hafnium molybdenum chromium nitride (Hf₃Mo₂CrN₆) (P3m1), +1% uniaxial deformation along [112̄0] | GGA-PBEsol (remark: not the ground state) | lattice constant a: 2.961 Å | lattice constant c: 16.67 Å | density: 11.26 g/cm³ | mean distance to the nearest neighbour: 2.181 Å | shortest distance from Hf to its first shell of neighbours: 2.212 Å | longest distance from Hf to its first shell of neighbours: 2.272 Å
titanium (P6/mmm) | r²SCAN | volume: 17.0 Å³/atom; vs measured: Ti (P63/mmc): volume = 17.64 Å³/atom (diffraction)
TiO2 (Pnma), -4.5% biaxial strain in the (001) plane | GW (G₀W₀@PBEsol) | calculated band gap: 5.06 eV; vs measured: unstrained TiO2 (phase not stated): band gap = 3.2 eV
zirconium tetrachloride (P2/c), at a pressure of 8 GPa | r²SCAN+D3(BJ) | volume: 21.4 Å³/atom; vs measured: ZrCl4 (P2/c) at ambient pressure: volume = 27.82 Å³/atom (diffraction)
cadmium zinc telluride (CdZnTe₂) (P3m1), under uniaxial strain of +1.5% in the [112̄0] direction, other dimensions fixed | GGA-PBEsol | energy relative to the unstrained cell: 1.286 meV/atom | uniaxial stress, positive in tension: 0.994 GPa
Ge₂HfN₄ (Cc) | GGA-PBEsol | lattice constant a: 6.431 Å | lattice constant b: 9.906 Å | lattice constant c: 5.849 Å | density: 7.706 g/cm³ | mean distance to the nearest neighbour: 1.858 Å | β of the conventional cell: 118.5 °
SrBiO₂I (Cmcm), +0.5% isotropic strain within the (010) plane | GGA-PBEsol | calculated band gap: 2.73 eV
intermetallic RuNi (R3̄m) | GGA-PBE | volume: 12.5 Å³/atom
hafnium niobium nitride (HfNbN₂) (P4/mmm) | GGA-PBEsol | formation energy: -1.60 eV/atom
InGaSeTe (R3m), -2% isotropic strain within the (0001) plane | PBE+D3(BJ) | strain normal to the (0001) plane: 1.544 %
cubic hafnium(IV) nitride | GGA-PBEsol | mean electron effective mass: 0.34 m_e
intermetallic Gd₃Pt₆Ga₂ (Im3̄m) | PBE+U | net magnetic moment: 2.02 μB/atom
sodium antimonide (NaSb) (F4̄3m) | PBEsol+D3(BJ) | density of states within about 0.2 eV of the Fermi level: 1.993 states/eV per atom | mean Fermi velocity: 2.981 10⁵ m/s
rock-salt silver chloride, -1.6% uniaxial deformation along [001] | GGA-PBE | energy relative to the unstrained cell: 0.418 meV/atom | uniaxial stress, positive in tension: -0.380 GPa
intermetallic TiCuAl₂ (R3m) | EAM (force field) | volume: 15.9 Å³/atom
kagome iron germanide | SevenNet-l3i5 (machine-learned potential) | volume: 14.4 Å³/atom; vs measured: FeGe (P213): volume = 12.89 Å³/atom (diffraction)
PtS2, sheet | r²SCAN | lowest optical phonon at the zone centre (negative if imaginary): 297.2 cm⁻¹
ZrSi₃O₈ (P4̄m2) | SevenNet-0 (machine-learned potential) | formation energy: -2.88 eV/atom
Sn3GeSi2N8 (Pm), +1% biaxial strain in the (100) plane | GGA-PBE | mean electron effective mass: 0.22 m_e
HgZnSe2 (P3m1) | HSE06 | calculated smallest direct gap: 0.827 eV
delta3-molybdenum mononitride, under uniaxial strain of +3% in the [0001] direction, other dimensions fixed | GGA-PBEsol | density of states within about 0.4 eV of the Fermi level: 0.438 states/eV per atom | energy relative to the unstrained cell: 20.65 meV/atom | uniaxial stress, positive in tension: 21.56 GPa
Cd₄Hg₄S₇Se (Pm), +0.5% isotropic strain within the (001) plane | GGA-PBEsol | energy relative to the unstrained cell: 0.296 meV/atom | mean in-plane stress, positive in tension: 0.392 GPa
copper indium gallium oxide (Cu₂InGaO₄) (P3̄m1), +1% isotropic strain within the (101̄0) plane | PET-MAD-S 1.6 (machine-learned potential) | energy relative to the unstrained cell: 2.299 meV/atom | mean in-plane stress, positive in tension: 3.006 GPa
intermetallic YCd₃ (Fm3̄m), at a pressure of 3 GPa | GGA-PBEsol | density of states within about 0.2 eV of the Fermi level: 0.310 states/eV per atom | mean Fermi velocity: 8.538 10⁵ m/s